Q: What does PBE give for SnSiGe2 (R3m, rhombohedral) (+3% biaxial epitaxial strain on (0001), i.e. {111} referred to the cubic parent cell)?
A: The lattice constant a is 4.298 Å and the lattice constant c is 20.32 Å.

Task: estimate the PBE+D3(BJ) result for the (001) surface plane of BiS2 (C2/m, monoclinic) (t_film = 4.4 Å) (remark: doubtful: it includes the strain energy of another functional's geometry).
Answer: surface energy 0.3 J/m²

Q: What does PBE give for the (100) surface plane of In2AlAs2Sb (Imm2, orthorhombic) (t_film = 4.4 Å)?
A: The ionization energy is 5.1 eV.

Q: What does PBEsol give for In2GaAs2Sb (P3m1)?
A: The density of states within about 0.2 eV of the Fermi level is 0.065 states/eV per atom.

Q: What does r2SCAN give for the (010) surface plane of GaAl2As3 (Imm2, orthorhombic) (t_film = 6.0 Å) (remark: doubtful: it includes the strain energy of another functional's geometry)?
A: The surface energy is 0.9 J/m².

Q: What does SevenNet-0 (machine-learned potential) give for Zr substituting for Hf in monoclinic HfO2 (P21/c) (1 in 8)?
A: The substitution energy is 0.6 eV.

Q: What does HSE06@PBE give for the (001) surface of ZrOS (P213) (5.7 Å film)?
A: The ionization energy is 6.1 eV.

Task: estimate the PBE result for a film, in (100) orientation, of TiO2 (thickness ~9 Å, Te replacing the outermost O atoms).
Answer: density of states within about 0.2 eV of the Fermi level 0.423 states/eV per atom

Task: estimate the PW91 result for Al2SbP (P-4m2).
Answer: volume 25 Å³ per atom

Task: estimate the PBE+D3(BJ) result for the (110) surface of zinc-blende GaAs (F-43m) (6.1 Å film).
Answer: electron affinity 4.7 eV
In the lab, the (110) surface of GaAs (F-43m) shows an electron affinity of 4.07 eV (single crystal, (110) face, photoelectric threshold minus gap).

Q: What does HSEsol give for a film, in (001) orientation, of SiO2 (thickness ~9 Å, Se replacing the outermost O atoms)?
A: The ionization energy is 7.2 eV.

Q: What does PBE give for the (100) surface of CoNiB2 (C2/m) (10.8 Å film)?
A: The work function is 5.1 eV.

Q: What does WC give for a film, in (010) orientation, of PbTe (film thickness ~8 Å)?
A: The computed smallest direct gap is 0.545 eV.

Task: estimate the r2SCAN result for NiSi2 (Fm-3m, cubic).
Answer: density of states within about 0.4 eV of the Fermi level 0.277 states/eV per atom

Task: estimate the PBE result for the (11-20) surface plane of Al2PAs (P3m1, trigonal) (t_film = 7.9 Å).
Answer: electron affinity 3.9 eV

Task: estimate the PBEsol result for the (001) surface plane of rock-salt NaBr (t_film = 11.9 Å).
Answer: mean distance to the nearest neighbour 2.933 Å, distance between the film's outermost nuclei 9.012 Å and shortest distance between two atoms 2.906 Å

Task: estimate the rSCAN result for an antimony-for-silicon substitution (SbSi) (site 2 of 5) in GeSi5 (C2/m, monoclinic) (substitution level 1/30) (remark: doubtful: it includes the strain energy of another functional's geometry).
Answer: substitution energy 1.0 eV

Q: What does HSE06@PBE give for the (010) surface plane of SrSiN2 (P21/c, monoclinic) (t_film = 10.9 Å)?
A: The computed band gap is 3.2 eV.
Measurements on bulk SrSiN2 (P21/c) find an optical gap of 4.2 eV (roughly, at an unstated temperature).

Task: estimate the PBEsol result for the (100) surface plane of YMnSi (P4/nmm, tetragonal) (t_film = 7.8 Å).
Answer: surface energy 1.8 J/m²

Task: estimate the HSE06 result for GeSb2Te4 (R3m, rhombohedral).
Answer: computed smallest direct gap 0.359 eV

Task: estimate the LDA result for a neutral tungsten interstitial (W_i) in W2S3Te (P3m1, trigonal) (vs. pure elements, 24 atoms/cell) (remark: doubtful: it includes the strain energy of another functional's geometry).
Answer: formation energy 4.0 eV

Task: estimate the LAK result for TiIrO3 (R3c) (remark: doubtful: it includes the strain energy of another functional's geometry).
Answer: formation energy -1.9 eV per atom

Task: estimate the HSE06 result for HfWO5 (Pmc21).
Answer: computed widest gap near the Fermi level 3.679 eV and computed gap between filled and empty levels 3.679 eV

Q: What does PBEsol give for the (010) surface plane of HfZrTiN3 (Imm2, orthorhombic) (t_film = 8.9 Å)?
A: The work function is 2.4 eV.